We ran HISS on GaAlNAs (Pmn21) (remark: doubtful) and found that its theoretical E_g (direct) is 0.457 eV.

We ran mBEEF on Ge5Si (C2/m, #12) and found that its theoretical E_g (direct) is 0.707 eV.

When a BaCdS2(001) slab (Pnma, #62) (6.9 Å slab) is calculated with HSE06 hybrid DFT, the theoretical E_g (direct) is 3.183 eV.

We ran HSE06 hybrid DFT on a (110) film of InP (about 10 Å thick) and found that its theoretical E_g (direct) is 1.902 eV.

We ran HSE06+D3(BJ) on a two-dimensional (2D) nanosheet of HfSeTe (P21/m, #11) (2-layer) and found that its theoretical E_g (direct) is 0.623 eV.

When a ScAgSe2(001) slab (P212121, #19) (19.6 Å slab) is calculated with HSE06 hybrid DFT, the theoretical E_g (direct) is 1.760 eV.

We ran HISS on MgNb2S4 (Pnnm, #58) and found that its theoretical E_g (direct) is 1.509 eV.

We ran HSE06 hybrid DFT on a Ti2NAs(11-20) slab (R3m, #160) (4.7 Å slab) and found that its theoretical E_g (direct) is 0.403 eV.

When a CsNaTe(100) slab (P4/nmm, #129) (5.2 Å slab) is calculated with HSE06 hybrid DFT, the theoretical E_g (direct) is 2.335 eV.

We ran DFT-LDA on a Li2O(311) slab (Fm-3m, #225) (9.7 Å slab) and found that its theoretical E_g (direct) is 2.967 eV.

We ran HSE06 hybrid DFT on the (010) surface of CaAuBiSe3 (P21/m) (8.1 Å film) and found that its theoretical E_g (direct) is 1.831 eV.

We ran HSE06 hybrid DFT on B4P2AsSb (Cm) and found that its theoretical E_g (direct) is 1.659 eV.

We ran HISS on a two-dimensional (2D) nanosheet of BiSBr (P21/m, #11) (2-layer) and found that its theoretical E_g (direct) is 3.011 eV and its hole conductivity effective mass (directional harmonic mean) is 1.155 m₀. As measured, BiSBr (Pnma) has a smallest direct gap of 2.25 eV (nanostructure, optical absorption).

When the (110) surface of GaTaO4 (C2/m) (10.8 Å film) is calculated with MS-PBEl, the theoretical E_g (direct) is 4.109 eV.

We ran r²SCAN+D3(BJ) on a SrYCuS3(010) slab (P21/m, #11) (3.9 Å slab) and found that its theoretical E_g (direct) is 2.268 eV.

When the (110) surface of Bi2SeO6 (Ccce) (10.7 Å film) is calculated with HISS+SOC, the theoretical E_g (direct) is 4.196 eV.

We ran optB88-vdW on an In2GaAl2As5(100) slab (C2, #5) (18.5 Å slab) and found that its theoretical E_g (direct) is 1.105 eV.

When a two-dimensional (2D) nanosheet of Hf3TiS4Se4 (Cm, #8) (1-layer-thick film) is calculated with rev-vdW-DF2, the theoretical E_g (direct) is 0.278 eV.

When an AlBN2(11-20) slab (R3m, #160) (8.5 Å slab) is calculated with sX-LDA, the theoretical E_g (direct) is 3.463 eV.

We ran HISS on a MgZrN2(110) slab (I41/amd, #141) (11.0 Å slab) and found that its theoretical E_g (direct) is 2.435 eV.

When a Fr2ThI6(10-10) slab (P-3m1, #164) (14.5 Å slab) is calculated with HSE06 hybrid DFT, the theoretical E_g (direct) is 4.180 eV.

We ran r²SCAN+rVV10 on a Ga3BN3P(11-20) slab (P3m1, #156) (7.9 Å slab) and found that its theoretical E_g (direct) is 1.274 eV.

We ran HSEsol on ScSbTe (Pnma, #62) and found that its theoretical E_g (direct) is 0.811 eV.

We ran HISS on a Tl2ZnF4(100) slab (I4/mmm, #139) (6.2 Å slab) and found that its theoretical E_g (direct) is 4.375 eV.

We ran HSE06 hybrid DFT on a ScNbO4(110) slab (C2/m, #12) (3.7 Å slab) and found that its theoretical E_g (direct) is 5.717 eV. When bulk ScNbO4 (monoclinic wolframite-type, P2/c) is measured, the band gap is 4.8 eV (powder, UV-vis diffuse reflectance).

When a two-dimensional (2D) nanosheet of Hf2ZrSnS8 (C2/m, #12) (3-layer) is calculated with BEEF-vdW, the theoretical E_g (direct) is 1.317 eV.

When a two-dimensional (2D) nanosheet of Cu2HfSe3 (P21/m, #11) (1-layer-thick film) is calculated with r²SCAN+D3(BJ), the theoretical E_g (direct) is 0.604 eV.

When Hg3Zn2Te5 (R3m, #160) is calculated with HISS, the theoretical E_g (direct) is 0.849 eV and the hole conductivity effective mass (directional harmonic mean) is 0.147 m₀.

We ran HSE06 hybrid DFT on an InGaB2As4(010) slab (P1, #1) (9.2 Å slab) and found that its theoretical E_g (direct) is 1.239 eV.

When a Cd3ZnS4(11-20) slab (R3m, #160) (8.1 Å slab) is calculated with HISS, the theoretical E_g (direct) is 3.250 eV.

We ran DFT (PBEsol) on a Mg2CdZnSe4(100) slab (I-42m, #121) (8.9 Å slab) and found that its theoretical E_g (direct) is 0.500 eV.

We ran DFT (PBEsol) on the (001) surface of TlI3 (Pnma) (9.6 Å film) and found that its theoretical E_g (direct) is 1.751 eV.